Compound  Space group  System  Functional  Remark  Highest phonon wavenumber at q = 0 (without LO–TO splitting) [1/cm]  experiment
trigonal S<sub>2</sub>TeZn<sub>3</sub>  P3m1, trigonal  -  Stillinger-Weber (force field)  without LO-TO splitting  445  -
rhombohedral boron subphosphide (B<sub>6</sub>P)  R-3m, rhombohedral  (10-10) biaxial strain, ε<sub>∥</sub> = +2%, ε<sub>⊥</sub> = 0  PBEsol  without LO-TO splitting  1009  -
cubic zirconium silicate (ZrSiO<sub>4</sub>)  F-43m, cubic  (110) biaxial strain, ε<sub>∥</sub> = -1.5%, ε<sub>⊥</sub> = 0  rigid-ion Morse (force field)  without LO-TO splitting  1131  unstrained ZrSiO4 (zircon, tetragonal, I41/amd): highest zone-centre phonon 1008 cm⁻¹ (Raman spectroscopy)
rhombohedral barium titanate  -  -  PBE  without LO-TO splitting  540  highest zone-centre phonon 522 cm⁻¹ (single crystal, Raman scattering)
Cd3S2Te  P3m1  -3% biaxial strain in the (0001) plane, other dimensions held  Stillinger-Weber (force field)  without LO-TO splitting  382  -
rhombohedral Al<sub>3</sub>GaO<sub>8</sub>Zn<sub>2</sub>  R-3m, rhombohedral  -  SevenNet-0 (machine-learned potential)  without LO-TO splitting  710  -
orthorhombic CuPt<sub>3</sub>  Pmmm, orthorhombic  at 2.5 GPa  PBE  without LO-TO splitting  197  -
tetragonal As<sub>2</sub>In<sub>5</sub>N<sub>3</sub>  I-4m2, tetragonal  -  PBEsol  without LO-TO splitting  465  -
rhombohedral FeMnO<sub>3</sub>  R-3, rhombohedral  -  PET-OMat-S (machine-learned potential)  without LO-TO splitting  568  -
BNO<sub>2</sub>  -  ultrathin sheet, in-plane uniaxial ε = +1%, ⊥ shortest lattice translation  PBEsol  without LO-TO splitting  1326  -
InGaSeTe  R3m  -3% biaxial strain in the (0001) plane  LDA  without LO-TO splitting  268  -
hexagonal C<sub>2</sub>SiZr  P6<sub>3</sub>mc, hexagonal  -  SevenNet-l3i5 (machine-learned potential)  without LO-TO splitting  715  -
In2GeSiO7  Cm  -  MACE-MPA-0 (machine-learned potential)  without LO-TO splitting  1009  -
wurtzite boron phosphide  -  under biaxial strain of -1% in the (0001) plane  GFN1-xTB (tight binding)  without LO-TO splitting  807  unstrained BP (zinc blende, F-43m): highest zone-centre phonon 794 cm⁻¹ (300 K, Raman scattering)
hcp gold  -  -  PBEsol  without LO-TO splitting  146  -
orthorhombic C<sub>2</sub>TiV  Pmmm, orthorhombic  -  PBE  without LO-TO splitting  661  -
BaMg2Bi2  P-3m1  +3% biaxial strain in the (0001) plane, other dimensions held  PET-OMAD-S+D3(BJ) (machine-learned potential)  without LO-TO splitting  217  -
orthorhombic BaHf<sub>2</sub>O<sub>6</sub>Sr  Imm2, orthorhombic  -  r²SCAN  without LO-TO splitting  817  -
orthorhombic La<sub>3</sub>N<sub>3</sub>O<sub>4</sub>Si<sub>2</sub>  Immm, orthorhombic  -  PET-OMAD-S (machine-learned potential)  without LO-TO splitting  930  -
α-calcium fluoride  -  -  AM05  without LO-TO splitting  313  highest zone-centre phonon 320 cm⁻¹ (fluorite, Raman spectroscopy)
ε-FeSi  P213  +1.6% uniaxial strain along [111], other dimensions held  PBEsol  without LO-TO splitting  474  unstrained FeSi (cubic B20, P213): highest zone-centre phonon 454 cm⁻¹ (single crystal, 4 K, far-infrared reflectivity)
Cu3Au-type Ni<sub>3</sub>Pt  -  -  SevenNet-0 (machine-learned potential)  without LO-TO splitting  231  -
tetragonal Al<sub>3</sub>Cu<sub>2</sub>Ni  P4/mmm, tetragonal  -  EAM (force field)  doubtful: it relaxed to a cell whose proportions differ from the given one's by over 8%; without LO-TO splitting  281  -
Ni2HgSi  P4/mmm  -  PET-OMat-S (machine-learned potential)  without LO-TO splitting  319  -